Relaxed structures from a DFT study of interstitial As in ZrO2 (Pca21)

They can include metastable forms and reference structures, such as a clean host or a free molecule. Learned potentials proposed many of the starting structures, and made any amorphous part.

A periodic cell (AsO64Zr32, charge -5), relaxed in r2SCAN with forces of up to 0.31 eV/Å left:
97
Lattice="10.5722 0 0 5.2861 -10.1442 0 5.2861 0 -10.1948" pbc="T T T"
Zr 15.997 -8.97 -10.186
Zr 8.072 -1.168 -10.153
Zr 13.336 -1.221 -10.167
Zr 18.94 -6.404 -10.094
O 10.308 -6.808 -9.648
O 6.415 -0.599 -9.186
O 19.701 -9.876 -8.977
O 17.311 -5.312 -8.996
O 14.655 -4.832 -8.978
O 12.084 -5.175 -8.93
O 9.264 -4.679 -8.888
O 11.894 -0.264 -8.9
O 14.589 -9.943 -8.843
O 13.99 -7.157 -8.52
O 16.522 -8.034 -8.34
O 11.303 -2.91 -8.341
O 13.948 -2.152 -8.342
O 8.605 -2.14 -8.288
O 5.967 -3.003 -8.24
O 8.438 -7.123 -8.023
As 11.191 -8.472 -7.79
Zr 15.779 -6.2 -7.786
Zr 13.121 -3.879 -7.654
Zr 18.306 -8.999 -7.63
Zr 10.379 -6.101 -7.634
Zr 7.732 -3.89 -7.639
Zr 10.424 -1.249 -7.621
Zr 5.159 -1.087 -7.637
Zr 13.637 -8.704 -7.306
O 14.563 -4.89 -6.454
O 6.566 -5.379 -6.408
O 11.883 -5.265 -6.4
O 11.855 -0.234 -6.372
O 9.151 -10.01 -6.328
O 9.188 -4.876 -6.341
O 14.604 -10.12 -6.213
O 15.047 -7.519 -6.209
O 6.635 -0.504 -6.225
O 12.55 -2.921 -5.803
O 4.589 -2.253 -5.772
O 9.913 -2.275 -5.785
O 7.262 -8.025 -5.728
O 7.304 -3.042 -5.705
O 12.722 -8.089 -5.457
O 9.962 -7.154 -5.487
Zr 10.883 -8.993 -5.107
Zr 8.142 -6.29 -5.092
Zr 13.548 -6.198 -5.072
Zr 5.478 -4.006 -5.1
Zr 10.783 -3.959 -5.094
Zr 13.454 -1.246 -5.072
Zr 16.103 -8.984 -5.047
Zr 8.1 -1.268 -5.024
O 12.018 -0.226 -3.857
O 9.404 -9.929 -3.81
O 11.977 -5.279 -3.842
O 6.757 -5.24 -3.828
O 9.352 -4.858 -3.812
O 14.515 -4.603 -3.767
O 14.69 -9.927 -3.732
O 6.765 -0.206 -3.736
O 6.067 -7.986 -3.32
O 13.831 -7.135 -3.337
O 11.303 -2.896 -3.272
O 8.6 -7.216 -3.164
O 6.009 -2.875 -3.235
O 8.662 -2.217 -3.218
O 3.328 -2.096 -3.155
O 11.306 -8.015 -3.088
Zr 5.064 -6.264 -2.743
Zr 7.787 -8.992 -2.576
Zr 10.435 -6.274 -2.586
Zr 7.773 -3.914 -2.555
Zr 13.033 -3.909 -2.51
Zr 5.159 -1.175 -2.532
Zr 10.424 -1.205 -2.529
Zr 13.172 -8.848 -2.425
O 14.798 -7.759 -1.37
O 1.244 -0.166 -1.374
O 6.513 -5.289 -1.326
O 11.767 -5.236 -1.328
O 3.9 -4.97 -1.26
O 9.152 -4.9 -1.296
O 9.104 -0.028 -1.257
O 9.156 -9.95 -1.23
O 6.498 -0.189 -1.218
O 7.193 -7.971 -0.752
O 9.877 -7.252 -0.718
O 1.968 -2.893 -0.674
O 7.221 -2.934 -0.705
O 9.872 -2.269 -0.723
O 4.612 -2.217 -0.672
O 12.496 -8 -0.516
Zr 5.39 -8.919 -0.096
Zr 8.059 -6.246 -0.091
Zr 5.45 -3.964 -0.031
Zr 10.778 -3.913 -0.016

A periodic cell (AsO64Zr32, charge -4, atomic moments summing to 0.8 μB), relaxed in r2SCAN with forces of up to 0.18 eV/Å left:
97
Lattice="10.5722 0 0 5.2861 -10.1442 0 5.2861 0 -10.1948" pbc="T T T"
Zr 16.056 -9.018 -10.16
Zr 8.1 -1.232 -10.163
Zr 18.76 -6.298 -10.128
O 10.234 -6.623 -9.772
O 9.022 -4.511 -9.056
O 19.835 -10.051 -9.012
O 17.192 -5.283 -8.992
O 12.212 -5.175 -8.986
O 14.686 -4.919 -8.959
O 14.686 -10.006 -8.905
O 12 -0.279 -8.879
O 6.741 -0.191 -8.932
O 5.991 -2.85 -8.378
O 16.529 -8.085 -8.263
O 13.886 -7.302 -8.332
O 11.247 -3.003 -8.269
O 13.953 -2.201 -8.35
O 8.592 -2.081 -8.22
O 8.324 -6.969 -8.135
Zr 10.379 -5.732 -7.9
Zr 15.74 -6.3 -7.711
Zr 7.662 -3.854 -7.666
Zr 13.156 -3.879 -7.662
Zr 13.187 -9.079 -7.58
Zr 18.447 -8.915 -7.64
As 10.753 -8.201 -7.6
Zr 10.465 -1.234 -7.628
Zr 5.166 -1.078 -7.649
O 6.522 -5.275 -6.426
O 11.839 -5.256 -6.42
O 9.177 -4.861 -6.369
O 14.506 -4.91 -6.436
O 11.857 -0.209 -6.353
O 9.14 -10.077 -6.3
O 14.548 -10.006 -6.314
O 6.655 -0.411 -6.3
O 15.259 -7.269 -5.851
O 12.566 -2.925 -5.783
O 4.618 -2.232 -5.827
O 7.393 -8.016 -5.741
O 7.292 -2.963 -5.716
O 9.945 -2.202 -5.743
O 12.708 -8.12 -5.623
Zr 13.393 -6.28 -5.218
Zr 16.093 -8.989 -5.112
Zr 8.161 -6.26 -5.075
Zr 5.488 -3.902 -5.139
Zr 10.769 -3.934 -5.099
Zr 13.406 -1.232 -5.061
Zr 10.854 -8.977 -4.999
Zr 8.144 -1.213 -5.038
O 10.03 -7.094 -4.891
O 6.719 -5.289 -3.896
O 12.017 -5.292 -3.883
O 14.638 -4.875 -3.907
O 14.721 -9.96 -3.779
O 9.382 -9.947 -3.756
O 9.319 -4.811 -3.813
O 6.762 -0.221 -3.767
O 12.029 -0.236 -3.802
O 13.903 -7.221 -3.487
O 6.068 -7.97 -3.366
O 5.997 -2.923 -3.254
O 11.311 -2.931 -3.263
O 3.385 -2.216 -3.23
O 8.65 -2.209 -3.214
O 11.385 -8.079 -2.961
O 8.497 -7.179 -2.934
Zr 5.095 -6.294 -2.69
Zr 10.395 -6.349 -2.661
Zr 13.07 -3.958 -2.579
Zr 7.768 -3.937 -2.565
Zr 7.751 -9.009 -2.497
Zr 5.165 -1.206 -2.501
Zr 10.437 -1.228 -2.508
Zr 13.24 -8.865 -2.425
O 14.843 -7.762 -1.435
O 6.563 -5.393 -1.38
O 11.823 -5.329 -1.361
O 3.91 -4.99 -1.382
O 9.198 -4.922 -1.304
O 1.212 -0.205 -1.263
O 9.123 -0.022 -1.268
O 9.146 -9.991 -1.228
O 6.521 -0.232 -1.226
O 7.232 -2.975 -0.733
O 1.962 -2.928 -0.747
O 9.884 -2.28 -0.714
O 4.606 -2.214 -0.664
O 7.174 -8.023 -0.624
O 9.924 -7.286 -0.626
O 12.584 -8.07 -0.452
Zr 8.134 -6.299 -0.065
Zr 5.466 -4.05 -0.053
Zr 10.757 -3.988 -0.077
Zr 5.34 -8.816 -0.012
Zr 8.065 -1.262 -0.004

A periodic cell (AsO64Zr32, charge -5), relaxed in r2SCAN with forces of up to 0.18 eV/Å left:
97
Lattice="10.5722 0 0 5.2861 -10.1442 0 5.2861 0 -10.1948" pbc="T T T"
Zr 13.482 -6.181 -10.173
Zr 10.762 -3.876 -10.142
O 19.955 -9.983 -8.994
O 14.653 -9.943 -8.979
O 14.715 -4.866 -8.952
O 6.741 -0.246 -8.961
O 11.988 -0.24 -8.963
O 17.369 -5.284 -8.905
O 12.077 -5.278 -8.842
O 9.449 -4.887 -8.797
O 11.302 -8.042 -8.585
O 13.991 -7.28 -8.461
O 16.541 -8.013 -8.376
O 11.318 -2.846 -8.362
O 8.662 -2.22 -8.372
O 13.968 -2.189 -8.384
O 8.723 -7.259 -8.284
O 6.017 -2.901 -8.324
Zr 18.375 -8.973 -7.781
Zr 13.011 -8.927 -7.771
Zr 15.735 -6.266 -7.697
Zr 5.149 -1.158 -7.66
Zr 10.404 -1.163 -7.709
Zr 10.52 -6.413 -7.553
Zr 7.823 -3.94 -7.607
Zr 13.06 -3.855 -7.613
O 9.113 -10.003 -6.478
O 14.415 -9.954 -6.461
O 12.123 -7.484 -6.492
O 14.418 -4.965 -6.509
O 11.695 -5.052 -6.378
O 11.787 -0.196 -6.432
O 6.532 -0.087 -6.394
O 6.457 -5.269 -6.331
O 9.065 -4.958 -6.287
O 17.801 -7.942 -6.085
O 15.068 -7.316 -5.944
O 9.858 -2.176 -5.865
O 7.239 -2.837 -5.821
O 12.512 -2.81 -5.831
O 4.613 -2.177 -5.833
O 9.816 -7.26 -5.59
Zr 16.037 -8.969 -5.247
Zr 13.309 -6.29 -5.215
Zr 5.433 -3.904 -5.053
Zr 10.651 -3.883 -5.069
Zr 13.426 -1.161 -5.134
Zr 8.103 -1.129 -5.139
Zr 10.971 -8.834 -4.982
Zr 7.968 -6.381 -5.008
O 12.913 -8.384 -4.565
O 14.31 -4.442 -4.157
O 14.74 -10.013 -3.882
O 9.364 -9.905 -3.915
O 11.797 -5.369 -3.892
O 11.981 -0.228 -3.883
O 6.386 -7.797 -3.844
O 6.68 -5.215 -3.765
O 9.27 -4.849 -3.795
O 6.635 -0.393 -3.824
O 11.315 -2.933 -3.261
O 8.68 -2.181 -3.308
O 5.97 -2.913 -3.221
O 3.324 -2.069 -3.154
O 8.6 -7.176 -3.093
O 11.099 -8.122 -2.902
As 13.987 -6.728 -2.76
Zr 7.771 -9.057 -2.595
Zr 13.041 -9.071 -2.562
Zr 13.098 -3.996 -2.576
Zr 7.784 -3.853 -2.563
Zr 5.106 -1.17 -2.572
Zr 10.478 -1.178 -2.593
Zr 10.4 -6.231 -2.528
Zr 5.842 -6.743 -2.183
O 14.475 -10.043 -1.321
O 9.222 -9.901 -1.311
O 11.827 -5.233 -1.257
O 9.241 -4.818 -1.284
O 1.389 -0.321 -1.302
O 6.562 -0.219 -1.288
O 6.685 -5.163 -1.166
O 3.926 -4.54 -1.075
O 7.31 -7.861 -0.823
O 1.966 -2.874 -0.682
O 7.277 -2.857 -0.721
O 9.92 -2.187 -0.732
O 9.975 -7.156 -0.616
O 4.702 -2.072 -0.628
O 12.656 -8.082 -0.465
O 4.819 -7.089 -0.357
Zr 5.503 -9.027 -0.15
Zr 10.798 -8.929 -0.063
Zr 13.551 -6.225 -0.042
Zr 10.817 -3.856 -0.003
Zr 2.89 -1.209 -0.043
Zr 8.126 -1.19 -0.025

A periodic cell (AsO64Zr32, charge -5, atomic moments summing to 1.4 μB), relaxed in r2SCAN with forces of up to 0.23 eV/Å left:
97
Lattice="10.5722 0 0 5.2861 -10.1442 0 5.2861 0 -10.1948" pbc="T T T"
Zr 13.487 -6.184 -10.161
Zr 16.099 -3.851 -10.194
Zr 10.755 -3.868 -10.136
O 19.947 -9.985 -8.988
O 14.646 -9.938 -8.979
O 6.734 -0.245 -8.975
O 11.986 -0.239 -8.969
O 17.374 -5.271 -8.905
O 14.718 -4.871 -8.949
O 12.083 -5.274 -8.838
O 9.457 -4.889 -8.785
O 11.289 -8.06 -8.55
O 13.986 -7.279 -8.458
O 16.538 -8.011 -8.384
O 11.317 -2.849 -8.358
O 8.655 -2.22 -8.398
O 13.968 -2.194 -8.395
O 8.714 -7.263 -8.28
O 6.018 -2.901 -8.32
Zr 18.364 -8.972 -7.77
Zr 13.018 -8.933 -7.763
Zr 15.739 -6.27 -7.691
Zr 5.143 -1.164 -7.654
Zr 10.398 -1.167 -7.716
Zr 7.829 -3.933 -7.608
Zr 13.065 -3.857 -7.612
Zr 10.517 -6.412 -7.545
O 9.106 -10.016 -6.479
O 14.405 -9.971 -6.461
O 12.135 -7.484 -6.484
O 14.429 -4.966 -6.505
O 11.704 -5.056 -6.378
O 11.782 -0.207 -6.443
O 6.532 -0.093 -6.396
O 6.466 -5.274 -6.33
O 9.075 -4.969 -6.29
O 17.792 -7.944 -6.078
O 15.068 -7.326 -5.954
O 9.852 -2.192 -5.877
O 7.244 -2.846 -5.815
O 12.515 -2.814 -5.835
O 4.618 -2.187 -5.84
O 9.816 -7.274 -5.605
Zr 16.028 -8.991 -5.251
Zr 13.322 -6.295 -5.199
Zr 5.428 -3.916 -5.056
Zr 10.659 -3.891 -5.076
Zr 13.427 -1.172 -5.13
Zr 8.103 -1.138 -5.129
Zr 10.989 -8.833 -4.982
Zr 7.979 -6.372 -5.027
O 12.934 -8.39 -4.563
O 14.303 -4.434 -4.164
O 14.755 -10.033 -3.873
O 9.394 -9.908 -3.924
O 11.793 -5.386 -3.893
O 11.991 -0.258 -3.893
O 6.321 -7.875 -3.827
O 6.67 -5.25 -3.754
O 9.263 -4.832 -3.797
O 6.643 -0.394 -3.822
O 11.309 -2.95 -3.269
O 8.675 -2.184 -3.294
O 5.971 -2.925 -3.225
O 3.333 -2.068 -3.155
O 8.589 -7.147 -3.108
O 11.098 -8.108 -2.906
As 14.03 -6.702 -2.737
Zr 7.822 -9.043 -2.636
Zr 13.046 -9.048 -2.561
Zr 13.101 -4.003 -2.567
Zr 7.776 -3.855 -2.56
Zr 5.115 -1.177 -2.57
Zr 10.486 -1.214 -2.596
Zr 10.391 -6.219 -2.527
Zr 5.931 -6.76 -2.185
O 14.489 -10.018 -1.331
O 9.232 -9.897 -1.312
O 11.819 -5.221 -1.251
O 9.236 -4.81 -1.275
O 1.342 -0.238 -1.343
O 6.571 -0.21 -1.293
O 6.682 -5.143 -1.153
O 3.894 -4.508 -1.043
O 7.279 -7.872 -0.831
O 1.934 -2.829 -0.705
O 7.271 -2.839 -0.727
O 9.914 -2.179 -0.733
O 9.958 -7.16 -0.622
O 4.698 -2.059 -0.626
O 12.649 -8.07 -0.474
O 4.834 -7.068 -0.33
Zr 5.473 -9.015 -0.103
Zr 10.799 -8.93 -0.066
Zr 2.879 -1.188 -0.063
Zr 13.557 -6.22 -0.039
Zr 8.125 -1.177 -0.035

A periodic cell (AsO64Zr32, charge -5), relaxed in r2SCAN with forces of up to 0.22 eV/Å left:
97
Lattice="10.5722 0 0 5.2861 -10.1442 0 5.2861 0 -10.1948" pbc="T T T"
Zr 10.763 -3.901 -10.174
O 11.991 -0.266 -9.088
O 19.989 -10.019 -9.004
O 12.076 -5.282 -8.97
O 17.339 -5.321 -8.978
O 6.764 -0.217 -8.961
O 14.699 -9.996 -8.92
O 9.397 -4.943 -8.92
O 14.688 -4.919 -8.948
O 13.955 -7.318 -8.693
O 11.335 -8.01 -8.409
O 16.62 -8.022 -8.445
O 6.019 -2.962 -8.364
O 8.657 -2.264 -8.406
O 13.961 -2.236 -8.417
O 8.67 -7.309 -8.348
O 11.309 -2.958 -8.326
Zr 18.371 -9.087 -7.846
Zr 15.676 -6.351 -7.727
Zr 10.468 -6.328 -7.659
Zr 7.797 -3.959 -7.711
Zr 5.196 -1.207 -7.701
Zr 13.171 -8.854 -7.596
Zr 13.119 -3.949 -7.624
Zr 10.426 -1.239 -7.635
O 12.045 -0.581 -6.658
O 9.336 -9.985 -6.503
O 14.706 -7.678 -6.492
O 6.555 -5.34 -6.427
O 11.83 -5.26 -6.447
O 14.515 -5.002 -6.397
O 9.235 -4.816 -6.423
O 6.579 -0.257 -6.428
O 14.414 -10.122 -6.341
O 12.332 -7.93 -5.956
O 9.928 -7.154 -5.775
O 7.236 -2.983 -5.848
O 4.607 -2.237 -5.847
O 9.899 -2.241 -5.789
O 12.614 -2.975 -5.74
As 7.308 -8.32 -5.442
Zr 10.751 -8.992 -5.193
Zr 13.378 -1.096 -5.163
Zr 8.184 -6.024 -5.071
Zr 5.417 -4.001 -5.128
Zr 10.849 -3.927 -5.148
Zr 8.043 -1.28 -5.115
Zr 15.462 -8.742 -4.877
Zr 13.504 -6.441 -4.881
O 15.501 -6.669 -4.515
O 9.35 -9.965 -3.872
O 6.642 -0.203 -3.925
O 11.99 -5.297 -3.85
O 6.778 -5.14 -3.815
O 9.42 -4.832 -3.823
O 14.555 -4.631 -3.761
O 11.869 -0.406 -3.839
O 14.489 -10.121 -3.74
O 11.279 -7.972 -3.313
O 6.015 -2.845 -3.305
O 8.645 -2.238 -3.26
O 11.27 -2.974 -3.22
O 3.311 -2.102 -3.175
O 8.595 -7.117 -3.066
O 16.28 -8.252 -2.755
Zr 7.681 -8.964 -2.696
Zr 13.089 -8.918 -2.598
O 13.694 -6.924 -2.628
Zr 10.464 -6.255 -2.592
Zr 13.06 -3.871 -2.565
Zr 5.122 -1.176 -2.614
Zr 10.448 -1.22 -2.58
Zr 5.084 -6.241 -2.518
Zr 7.787 -3.871 -2.539
O 6.551 -0.2 -1.39
O 14.502 -9.959 -1.283
O 9.176 -9.907 -1.329
O 6.538 -5.251 -1.297
O 11.834 -5.254 -1.29
O 9.215 -4.835 -1.296
O 1.315 -0.275 -1.302
O 3.941 -4.797 -1.229
O 10.001 -7.215 -0.754
O 7.309 -8.006 -0.75
O 1.988 -2.904 -0.664
O 7.25 -2.899 -0.718
O 9.922 -2.214 -0.718
O 4.661 -2.15 -0.692
O 12.565 -8.071 -0.613
O 4.701 -7.176 -0.513
Zr 5.555 -8.974 -0.1
Zr 10.743 -8.997 -0.074
Zr 8.136 -6.269 -0.143
Zr 13.442 -6.315 -0.086
Zr 8.149 -1.196 -0.072
Zr 10.788 -3.92 -0.018
Zr 2.862 -1.163 -0.038

A periodic cell (AsO64Zr32, charge -4, atomic moments summing to 0.7 μB), relaxed in r2SCAN with forces of up to 0.24 eV/Å left:
97
Lattice="10.5722 0 0 5.2861 -10.1442 0 5.2861 0 -10.1948" pbc="T T T"
Zr 10.747 -3.917 -10.193
O 11.986 -0.254 -9.081
O 19.994 -10.025 -8.994
O 12.045 -5.289 -8.976
O 17.325 -5.299 -8.968
O 14.666 -4.905 -8.972
O 14.691 -9.981 -8.901
O 9.376 -4.927 -8.929
O 6.763 -0.207 -8.938
O 13.947 -7.308 -8.695
O 16.649 -7.991 -8.47
O 8.686 -7.311 -8.352
O 6.018 -2.954 -8.37
O 8.654 -2.24 -8.385
O 13.97 -2.231 -8.415
O 11.353 -8 -8.317
O 11.303 -2.965 -8.338
Zr 18.379 -9.108 -7.848
Zr 15.693 -6.315 -7.769
Zr 10.461 -6.299 -7.665
Zr 7.795 -3.938 -7.696
Zr 13.107 -3.93 -7.657
Zr 5.214 -1.203 -7.674
Zr 13.207 -8.849 -7.558
Zr 10.438 -1.231 -7.629
O 12.082 -0.612 -6.672
O 9.349 -9.984 -6.495
O 14.732 -7.633 -6.537
O 6.589 -5.332 -6.432
O 11.888 -5.319 -6.436
O 14.549 -4.933 -6.433
O 9.263 -4.819 -6.424
O 6.605 -0.251 -6.41
O 14.477 -10.092 -6.332
O 9.971 -7.16 -5.763
O 7.243 -2.967 -5.838
O 4.622 -2.225 -5.817
O 9.907 -2.242 -5.781
O 12.471 -8.044 -5.721
O 12.616 -3.001 -5.746
As 7.319 -8.348 -5.454
Zr 10.739 -8.995 -5.165
Zr 13.386 -1.111 -5.158
Zr 8.196 -6.031 -5.07
Zr 5.445 -4.002 -5.116
Zr 10.858 -3.933 -5.14
Zr 8.074 -1.252 -5.13
Zr 13.526 -6.307 -5.022
Zr 15.474 -8.597 -4.86
O 15.568 -6.546 -4.607
O 9.343 -9.983 -3.859
O 6.634 -0.242 -3.885
O 14.449 -9.998 -3.761
O 11.997 -5.327 -3.839
O 6.81 -5.129 -3.808
O 9.424 -4.83 -3.827
O 14.532 -4.632 -3.757
O 11.873 -0.41 -3.822
O 6.001 -2.873 -3.27
O 8.635 -2.189 -3.269
O 11.208 -8.037 -3.237
O 11.253 -2.97 -3.219
O 3.296 -2.113 -3.176
O 8.589 -7.123 -3.079
O 13.782 -7.195 -2.956
O 5.775 -8.185 -2.828
Zr 7.692 -8.971 -2.688
Zr 10.452 -6.266 -2.586
Zr 5.079 -6.232 -2.556
Zr 13.034 -3.868 -2.558
Zr 5.091 -1.209 -2.6
Zr 10.428 -1.185 -2.597
Zr 12.969 -9.018 -2.544
Zr 7.802 -3.851 -2.538
O 14.466 -9.971 -1.282
O 9.151 -9.926 -1.306
O 6.515 -5.255 -1.312
O 11.83 -5.279 -1.284
O 3.887 -4.888 -1.255
O 9.207 -4.844 -1.308
O 1.271 -0.258 -1.285
O 6.508 -0.224 -1.344
O 7.283 -8.009 -0.73
O 12.543 -8.048 -0.669
O 9.974 -7.216 -0.746
O 1.979 -2.905 -0.665
O 7.244 -2.913 -0.704
O 4.626 -2.186 -0.694
O 9.909 -2.22 -0.744
O 4.649 -7.218 -0.565
Zr 5.546 -8.973 -0.062
Zr 10.712 -8.986 -0.055
Zr 8.118 -6.27 -0.148
Zr 13.42 -6.323 -0.026
Zr 10.78 -3.914 -0.032
Zr 2.836 -1.162 -0.016
Zr 8.152 -1.219 -0.049

A periodic cell (AsO64Zr32, charge -4, atomic moments summing to 0.7 μB), relaxed in r2SCAN with forces of up to 0.23 eV/Å left:
97
Lattice="10.5722 0 0 5.2861 -10.1442 0 5.2861 0 -10.1948" pbc="T T T"
Zr 13.479 -6.189 -10.183
Zr 10.759 -3.852 -10.136
O 19.939 -9.956 -8.965
O 14.652 -9.934 -8.975
O 14.703 -4.867 -8.967
O 6.729 -0.231 -8.992
O 12.081 -5.269 -8.854
O 17.351 -5.262 -8.915
O 11.997 -0.218 -8.938
O 9.431 -4.862 -8.81
O 11.326 -8.034 -8.585
O 14.001 -7.29 -8.487
O 11.321 -2.839 -8.356
O 8.654 -2.189 -8.391
O 13.972 -2.183 -8.391
O 16.554 -8 -8.32
O 6.025 -2.889 -8.341
O 8.697 -7.235 -8.214
Zr 13.032 -8.943 -7.768
Zr 18.371 -8.96 -7.705
Zr 15.732 -6.253 -7.693
Zr 5.149 -1.154 -7.664
Zr 10.411 -1.15 -7.701
Zr 10.548 -6.402 -7.581
Zr 7.826 -3.904 -7.633
Zr 13.072 -3.857 -7.625
O 9.133 -10.007 -6.456
O 12.165 -7.493 -6.5
O 14.445 -4.957 -6.509
O 14.428 -9.945 -6.443
O 6.504 -5.271 -6.357
O 11.732 -5.068 -6.39
O 11.79 -0.192 -6.419
O 6.548 -0.101 -6.407
O 9.121 -4.913 -6.317
O 7.239 -7.97 -5.893
O 15.108 -7.296 -5.907
O 4.628 -2.201 -5.853
O 9.865 -2.169 -5.869
O 7.255 -2.855 -5.814
O 12.518 -2.827 -5.837
O 9.862 -7.248 -5.647
Zr 16.024 -8.987 -5.196
Zr 13.328 -6.305 -5.208
Zr 8.06 -6.281 -5.095
Zr 5.434 -3.926 -5.077
Zr 10.683 -3.879 -5.097
Zr 13.442 -1.189 -5.141
Zr 8.113 -1.141 -5.133
Zr 10.997 -8.832 -4.999
O 12.945 -8.417 -4.574
O 14.332 -4.48 -4.15
O 9.397 -9.928 -3.913
O 11.786 -5.373 -3.909
O 12.036 -0.279 -3.899
O 14.752 -10.054 -3.849
O 6.663 -5.306 -3.773
O 9.266 -4.846 -3.817
O 6.639 -0.414 -3.82
O 6.173 -8.06 -3.518
O 11.317 -2.949 -3.273
O 8.68 -2.204 -3.299
O 8.603 -7.211 -3.225
O 5.973 -2.952 -3.235
O 3.348 -2.093 -3.166
O 11.087 -8.121 -2.939
Zr 7.871 -9.064 -2.689
As 13.887 -6.739 -2.716
Zr 13.029 -9.099 -2.559
Zr 10.393 -6.237 -2.553
Zr 13.103 -4.013 -2.582
Zr 7.774 -3.866 -2.574
Zr 5.122 -1.207 -2.564
Zr 10.489 -1.23 -2.586
Zr 5.749 -6.649 -2.155
O 1.329 -0.191 -1.369
O 14.47 -10.022 -1.313
O 9.201 -9.899 -1.312
O 11.8 -5.217 -1.26
O 9.223 -4.835 -1.296
O 6.54 -0.204 -1.271
O 6.69 -5.139 -1.152
O 3.952 -4.545 -1.104
O 7.217 -7.816 -0.954
O 9.934 -7.187 -0.657
O 1.95 -2.838 -0.723
O 7.271 -2.828 -0.742
O 9.917 -2.174 -0.732
O 4.687 -2.061 -0.623
O 12.636 -8.067 -0.436
O 4.805 -7.022 -0.282
Zr 5.457 -8.991 -0.113
Zr 2.865 -1.184 -0.065
Zr 10.802 -8.923 -0.033
Zr 13.522 -6.208 -0.022
Zr 10.803 -3.85 -0.009
Zr 8.116 -1.17 -0.013

A periodic cell (AsO64Zr32, charge +1), relaxed in r2SCAN with forces of up to 0.24 eV/Å left:
97
Lattice="10.5722 0 0 5.2861 -10.1442 0 5.2861 0 -10.1948" pbc="T T T"
Zr 13.568 -6.279 -10.169
Zr 18.635 -6.226 -10.119
Zr 10.734 -3.833 -10.108
As 11.117 -6.639 -9.837
O 19.933 -9.97 -8.938
O 14.653 -9.922 -8.943
O 17.293 -5.249 -8.891
O 14.738 -4.909 -8.899
O 6.713 -0.228 -8.931
O 12.013 -0.166 -8.93
O 12.168 -5.042 -8.847
O 9.256 -4.645 -8.783
O 11.188 -7.952 -8.409
O 16.574 -7.938 -8.395
O 5.976 -2.865 -8.356
O 13.936 -2.164 -8.385
O 13.938 -7.26 -8.349
O 8.598 -7.191 -8.315
O 11.293 -2.787 -8.348
O 8.618 -2.082 -8.305
Zr 13.071 -8.961 -7.677
Zr 18.338 -8.944 -7.658
Zr 15.738 -6.252 -7.606
Zr 7.721 -3.805 -7.625
Zr 13.107 -3.794 -7.56
Zr 5.118 -1.179 -7.628
Zr 10.413 -1.131 -7.637
Zr 10.261 -6.108 -7.484
O 9.156 -9.926 -6.378
O 14.428 -9.9 -6.383
O 6.509 -0.155 -6.388
O 11.805 -0.151 -6.377
O 6.488 -5.214 -6.342
O 11.752 -5.202 -6.317
O 14.422 -4.879 -6.347
O 9.084 -4.835 -6.278
O 7.203 -7.92 -5.858
O 12.478 -7.911 -5.896
O 9.825 -7.241 -5.774
O 15.15 -7.23 -5.781
O 7.185 -2.823 -5.798
O 12.489 -2.841 -5.764
O 4.541 -2.186 -5.848
O 9.875 -2.138 -5.781
Zr 10.748 -8.944 -5.11
Zr 16.03 -8.937 -5.101
Zr 13.351 -6.244 -5.112
Zr 5.441 -3.851 -5.092
Zr 8.092 -1.145 -5.119
Zr 13.376 -1.145 -5.085
Zr 8.057 -6.265 -5.045
Zr 10.723 -3.845 -5.039
O 9.375 -9.959 -3.842
O 14.631 -9.939 -3.837
O 12.016 -5.256 -3.791
O 6.696 -5.245 -3.81
O 9.352 -4.884 -3.788
O 14.627 -4.848 -3.816
O 6.717 -0.173 -3.834
O 11.976 -0.188 -3.837
O 6.053 -7.927 -3.317
O 11.322 -7.942 -3.3
O 13.947 -7.259 -3.295
O 6.005 -2.882 -3.277
O 3.358 -2.183 -3.257
O 8.641 -2.208 -3.299
O 8.659 -7.259 -3.248
O 11.299 -2.927 -3.208
Zr 5.123 -6.234 -2.677
Zr 7.816 -8.98 -2.553
Zr 13.073 -8.949 -2.563
Zr 10.449 -6.237 -2.566
Zr 5.15 -1.175 -2.575
Zr 10.392 -1.228 -2.622
Zr 7.767 -3.883 -2.532
Zr 13.092 -3.899 -2.505
O 9.238 -10.009 -1.302
O 14.467 -10.025 -1.319
O 6.459 -5.245 -1.294
O 9.186 -4.857 -1.267
O 1.301 -0.405 -1.341
O 6.555 -0.192 -1.289
O 11.804 -5.274 -1.247
O 3.883 -5.003 -1.232
O 4.696 -7.51 -0.84
O 9.934 -7.293 -0.77
O 7.368 -8.256 -0.718
O 12.588 -7.947 -0.716
O 7.223 -2.887 -0.73
O 4.601 -2.216 -0.738
O 9.889 -2.174 -0.712
O 2.014 -2.956 -0.641
Zr 5.504 -9.338 -0.104
Zr 10.78 -8.984 -0.022
Zr 10.753 -3.878 -0.003
Zr 2.876 -1.215 -0.014
Zr 8.081 -1.208 -0.014
